ordered MgNi5As1.5P0.5 [C2] by DFT (PBEsol) => lattice constant a 7.416 Å, lattice constant b 9.029 Å, lattice constant c 6.889 Å, density 7.250 g/cm³, mean distance to the nearest neighbour 2.299 Å, β of the conventional cell 117.7 °
MoB [I41/amd], -3% uniaxial strain along [001] by DFT (r2SCAN) => lattice constant a 3.140 Å, lattice constant c 16.46 Å, density 8.738 g/cm³, mean distance to the nearest neighbour 2.088 Å, shortest distance from Mo to its first shell of neighbours 2.308 Å, longest distance from Mo to its first shell of neighbours 2.423 Å [expt.: unstrained MoB (tetragonal, I41/amd): a = 3.11, c = 16.95 Å; unstrained MoB (α, tetragonal, I41/amd): density = 8.77 g/cm³ (theoretical density)]
Ta5Sb [P2/m] by DFT (r2SCAN) => lattice constant a 4.601 Å, lattice constant b 3.514 Å, lattice constant c 7.084 Å, density 15.44 g/cm³, mean distance to the nearest neighbour 2.861 Å, β of the conventional cell 105.5 °
SnGeSSe [P21/m], -2% biaxial strain in the (001) plane by r²SCAN+rVV10 => lattice constant a 4.356 Å, lattice constant b 3.820 Å, lattice constant c 11.32 Å, density 5.330 g/cm³, mean distance to the nearest neighbour 2.517 Å, shortest distance from Ge to its first shell of neighbours 2.435 Å
Y2BiO2 [I4/mmm], at 7.5 GPa by DFT (r2SCAN) => lattice constant a 3.782 Å, lattice constant c 12.98 Å, density 7.493 g/cm³, mean distance to the nearest neighbour 2.438 Å, shortest distance from O to its first shell of neighbours 2.192 Å, longest distance from O to its first shell of neighbours 2.192 Å [expt.: Y2BiO2 (ThCr2Si2 type, I4/mmm) at ambient pressure: a = 3.873, c = 13.236 Å (polycrystal, nominal O content x = 1.1, reductive, powder XRD Rietveld)]
Ba2BiTaO6 [Pmm2] by DFT (PBEsol) => lattice constant a 4.050 Å, lattice constant b 7.961 Å, lattice constant c 5.386 Å, density 7.273 g/cm³, mean distance to the nearest neighbour 2.124 Å
C20H20S2 [P-1], at 0.5 GPa by HSE06+D3 => lattice constant a 4.509 Å, lattice constant b 7.647 Å, lattice constant c 11.39 Å, density 1.399 g/cm³, mean distance to the nearest neighbour 1.175 Å, shortest distance from C to its first shell of neighbours 1.082 Å
Ag3Au3O4 [R-3m], +2.4% uniaxial strain along [0001] by DFT (r2SCAN) => lattice constant a 6.525 Å, lattice constant c 13.64 Å, density 9.690 g/cm³, mean distance to the nearest neighbour 2.022 Å, shortest distance from Ag to its first shell of neighbours 2.026 Å, longest distance from Ag to its first shell of neighbours 2.026 Å
Co5Si [Cmmm], no spin by DFT (PBEsol) => lattice constant a 3.430 Å, lattice constant b 10.25 Å, lattice constant c 3.417 Å, density 8.923 g/cm³, mean distance to the nearest neighbour 2.404 Å
RbAg2TlSe2 [P-3m1], P-3m1 order with 25% unlike pairs by hybrid DFT (HSE06) => lattice constant a 4.555 Å, lattice constant c 9.541 Å, density 6.428 g/cm³, mean distance to the nearest neighbour 2.920 Å
Ga7N2As3Sb2 [R3m], at 0.5 GPa by DFT (r2SCAN) => lattice constant a 3.869 Å, lattice constant c 67.55 Å, density 5.598 g/cm³, mean distance to the nearest neighbour 2.274 Å, shortest distance from N to its first shell of neighbours 1.930 Å, longest distance from N to its first shell of neighbours 1.945 Å
TiHfTaSe6 [P3m1] by r²SCAN+rVV10 => lattice constant a 3.599 Å, lattice constant c 18.53 Å, density 7.040 g/cm³, mean distance to the nearest neighbour 2.604 Å
N2SeS2O2 [C2/c] by r²SCAN+D3(BJ) => lattice constant a 16.09 Å, lattice constant b 4.420 Å, lattice constant c 6.920 Å, density 2.770 g/cm³, mean distance to the nearest neighbour 1.533 Å, β of the conventional cell 98.17 °
BiSe2 [P-1] by rVV10 => lattice constant a 4.252 Å, lattice constant b 5.926 Å, lattice constant c 7.901 Å, density 6.612 g/cm³, mean distance to the nearest neighbour 2.676 Å, shortest distance from Bi to its first shell of neighbours 2.785 Å
ordered AgAl0.75Ga0.25Te2 [Cm], -4.5% uniaxial strain along [001] by DFT (r2SCAN) => lattice constant a 12.91 Å, lattice constant b 8.891 Å, lattice constant c 8.504 Å, density 5.453 g/cm³, mean distance to the nearest neighbour 2.604 Å, shortest distance from Ag to its first shell of neighbours 2.719 Å
Ba3SrNb2O9 [P63/mmc] by DFT (r2SCAN) => lattice constant a 6.022 Å, lattice constant c 15.90 Å, density 5.518 g/cm³, mean distance to the nearest neighbour 2.158 Å, shortest distance from Nb to its first shell of neighbours 1.876 Å, longest distance from Nb to its first shell of neighbours 1.876 Å [expt.: a = 6.064, c = 15.38 Å (diffraction)]